compound; space group; system; experiment; method; remark; result
antifluorite Na2S; #225; (111) facet, film thickness 3.8 Å; -; DFT-r2SCAN; -; ionization potential 4.13 eV
Na2PtO2; #71; (010) facet, film thickness 9.3 Å; -; rVV10; -; work function 3.17 eV
Ga3AlN3P; #156; Cd substitutional on Ga (site 3 of 3), 1 of 12 replaced; -; DFT-PBEsol; -; substitution energy 1.10 eV
MnBi2Te4; R-3m; neutral Mn vacancy, under +3% of biaxial strain in the (0001) plane, 28-atom cell; -; rev-vdW-DF2; -; "mean outward shift of the defect site's first shell of neighbours 0.081 Å; largest shift of a host atom 0.220 Å"
monoclinic HfO2; #14; (010) facet, film thickness 7.7 Å; HfO2 (phase not stated): electron affinity 2.7 eV; DFT-PBEsol; -; electron affinity 1.81 eV
2H-NbS2; P63/mmc; sheet, 2 layers; -; PBE+D3(BJ); -; work function 6.11 eV
LiInTe2; P3m1; (11-20) surface, 9.0 Å film; -; DFT (LDA); doubtful: it includes the strain energy of another functional's geometry; surface energy 0.32 J/m²
Hf4N3; #160; Zr substitutional on Hf (site 2 of 4), doped with 6.25% zirconium; -; DFT-r2SCAN; doubtful; density of states within about 0.4 eV of the Fermi level 0.392 states/eV per atom
Ti2CoAuGe2; #31; (100) facet, film thickness 3.8 Å; -; DFT-PBEsol; -; "mean distance to the nearest neighbour 2.346 Å; distance between the film's outermost nuclei 2.398 Å; shortest distance between two atoms 2.035 Å"
NiAs-type NiBi; P63/mmc; (11-20) surface, 4.1 Å film; bulk NiBi (B8_1, P63/mmc): band gap 0 eV (a metal, no gap); DFT-PBE; -; calculated band gap 0.00 eV
LuOs2Si2; #139; -; a = 4.12, c = 9.573 Å; DFT-PBEsol; -; "lattice constant a 4.110 Å; lattice constant c 9.536 Å; density 12.61 g/cm³; mean distance to the nearest neighbour 2.528 Å; shortest distance between two atoms 2.375 Å"
PdNiGe; Pmn21; (100) surface, 3.9 Å film; -; DFT-r2SCAN; -; work function 4.70 eV
Sc2InAl3N6; Cm; neutral N vacancy (next to 2 Al, 2 In and 2 Sc), 36-atom cell, from the pure elements; -; DFT-r2SCAN; -; defect formation energy 3.37 eV
Sr3As2O8; #166; neutral O vacancy (3-fold site), 52 atoms per supercell; -; PBE0+D4; -; "calculated widest gap near the Fermi level 5.596 eV; calculated gap between filled and empty levels 5.596 eV"
HfMoN2; P-6m2; (11-20) surface, 7.4 Å film; -; SevenNet-l3i5 (machine-learned potential); -; surface energy 1.64 J/m²
ThPdSn; #216; La substitutional on Th, 1 of 8 replaced; -; r2SCAN+rVV10; doubtful: it includes the strain energy of another functional's geometry; substitution energy 0.20 eV